{"compound": "magnesium", "space_group": "R-3m", "method": "LDA", "average DOS within approximately ±0.2 eV of the Fermi level [states/eV per atom]": 0.400}
{"compound": "O2PbSn", "system": "isolated sheet", "method": "WC", "remark": "doubtful", "EA [eV]": 1.85}
{"compound": "beta-mercury sulfide", "space_group": "F-43m", "system": "(110) slab, slab thickness = 22.9 Å", "method": "MACE-MPA-0+D3(BJ) (machine-learned potential)", "E_surf [J m⁻²]": 0.35}
{"compound": "AsIn2P", "space_group": "P3m1", "system": "(11-20) slab, slab thickness = 4.3 Å", "method": "HSE03", "EA [eV]": 3.36}
{"compound": "zinc metasilicate", "space_group": "C2/m", "system": "(001) slab, slab thickness = 11.0 Å", "method": "PBEsol", "average nearest-neighbor distance [Å]": 1.770, "film thickness (nucleus to nucleus) [Å]": 9.736, "shortest interatomic distance [Å]": 1.681}
{"compound": "C5Nb2Ta2Ti", "space_group": "Cm", "method": "PBE", "cell parameter a [Å]": 10.45, "b [Å]": 3.148, "unit-cell edge length c [Å]": 7.715}
{"compound": "Ba3In2O6", "space_group": "I4/mmm", "system": "(101) slab, slab thickness = 8.2 Å", "method": "SevenNet-0+D3(BJ) (machine-learned potential)", "E_surf [J m⁻²]": 0.82}
{"compound": "B2AsSb", "space_group": "P3m1", "system": "(11-20) surface, 5.3 Å film", "method": "HSEsol", "remark": "doubtful: the step to a band edge, which was taken from another method's bands, may not hold here", "ionization potential (IP) [eV]": 5.69}
{"compound": "alpha-molybdenum disilicide", "space_group": "I4/mmm", "system": "(110) slab, slab thickness = 6.8 Å", "method": "r2SCAN", "E_surf [J m⁻²]": 2.28}
{"compound": "Al5GaN6", "space_group": "P31m", "system": "(10-10) slab, slab thickness = 9.4 Å", "method": "PBEsol", "EA [eV]": 3.07}
{"compound": "As5GaIn4", "space_group": "Imm2", "system": "(100) slab, slab thickness = 4.3 Å", "method": "SCAN", "EA [eV]": 3.64}
{"compound": "lithium arsenide", "space_group": "Fm-3m", "method": "HSEsol", "calculated largest spacing between adjacent energy levels near the Fermi level [eV]": 1.789, "calculated E_LUMO − E_HOMO [eV]": 1.789}
{"compound": "Al4AsP3", "space_group": "Cm", "system": "(010) slab, slab thickness = 7.9 Å", "method": "PW91", "EA [eV]": 4.17}
{"compound": "Ga2TeSe", "space_group": "P3m1", "system": "sheet, 2 layers", "method": "r2SCAN+D3(BJ)", "remark": "doubtful", "EA [eV]": 4.39}
{"compound": "beta-lead fluoride", "experimental value": "band gap = 5.0 eV (CaF2 type, approximate)", "method": "PBEsol", "calculated band-gap energy [eV]": 4.30}
{"compound": "TiWAl4", "space_group": "Amm2", "system": "(010) surface, 7.7 Å film", "method": "r2SCAN+SOC", "average DOS within approximately ±0.2 eV of the Fermi level [states/eV per atom]": 0.658}
{"compound": "HgSr", "space_group": "Pm-3m", "system": "Ag substituting for Hg, substitution level 1/16", "method": "PBE", "energy of substitution [eV]": 0.56}
{"compound": "MgPb3O4", "space_group": "P4mm", "system": "Tl substituting for Pb (site 3 of 3), 1 in 12", "method": "LAK", "remark": "doubtful", "M_tot per cell [μ_B]": 0.913}
{"compound": "MoS2Te2V", "space_group": "P3m1", "system": "neutral interstitial H atom, calculated in a cell of 24 atoms", "method": "PBE+D3(BJ)", "maximum host-atom displacement Δr_max [Å]": 0.074}
{"compound": "Mg5O6Zn", "space_group": "Cmmm", "system": "(010) slab, slab thickness = 19.0 Å", "method": "PBEsol", "ionization potential (IP) [eV]": 4.27}
{"compound": "α-quartz GeO2", "space_group": "P3121", "system": "(0001) surface, 7.7 Å film", "method": "LDA", "ionization potential (IP) [eV]": 8.35}
{"compound": "C2NbSiTa2", "space_group": "I4mm", "system": "(110) slab, slab thickness = 6.6 Å", "method": "PBE", "electron work function [eV]": 4.35}
{"compound": "hafnium silicate", "space_group": "F-43m", "system": "(110) slab, slab thickness = 5.8 Å", "method": "HSE06@PBE", "EA [eV]": 3.95}
{"compound": "orthorhombic germanium monosulfide", "space_group": "Pnma", "system": "at a (100) biaxial strain of +1.2%", "experimental value": "GeS (Pnma): a = 10.481, b = 3.646, c = 4.299 Å (diffraction, on the paper's own axes)", "method": "rev-vdW-DF2", "cell parameter a [Å]": 10.55, "b [Å]": 3.732, "unit-cell edge length c [Å]": 4.331}
{"compound": "BiSbSe3", "space_group": "R3m", "method": "PET-OMAD-S+D3(BJ) (machine-learned potential)", "enthalpy of formation [eV/atom]": -0.32}
{"compound": "Ga4SeS3", "space_group": "P1", "system": "Zn substituting for Ga (site 2 of 4), 1 in 16", "method": "PBE+rVV10L", "remark": "doubtful: it includes the strain energy of another functional's geometry", "energy of substitution [eV]": 0.80}
{"compound": "Bi3SbTe6", "space_group": "Cm", "system": "isolated sheet, 2-layer", "method": "r2SCAN+rVV10", "remark": "doubtful", "EA [eV]": 4.36}
{"compound": "CoIrSi4", "space_group": "R-3m", "system": "(11-20) slab, slab thickness = 5.8 Å", "method": "PBE", "calculated band-gap energy [eV]": 0.00}
{"compound": "gamma′-Co3Ta", "method": "r2SCAN", "average DOS within approximately ±0.4 eV of the Fermi level [states/eV per atom]": 0.828}
{"compound": "Cd2Pb3SeTe4", "space_group": "R-3m", "system": "(11-20) slab, slab thickness = 4.4 Å", "method": "PBE", "remark": "doubtful: it includes the strain energy of another functional's geometry", "E_surf [J m⁻²]": 0.15}
{"compound": "BiSb5Se2Te7", "space_group": "Cm", "method": "r2SCAN+rVV10", "calculated band-gap energy [eV]": 0.25}
{"compound": "FeLiP", "space_group": "P4/nmm", "system": "(100) slab, slab thickness = 3.7 Å", "method": "r2SCAN", "remark": "doubtful", "average DOS within approximately ±0.2 eV of the Fermi level [states/eV per atom]": 0.714}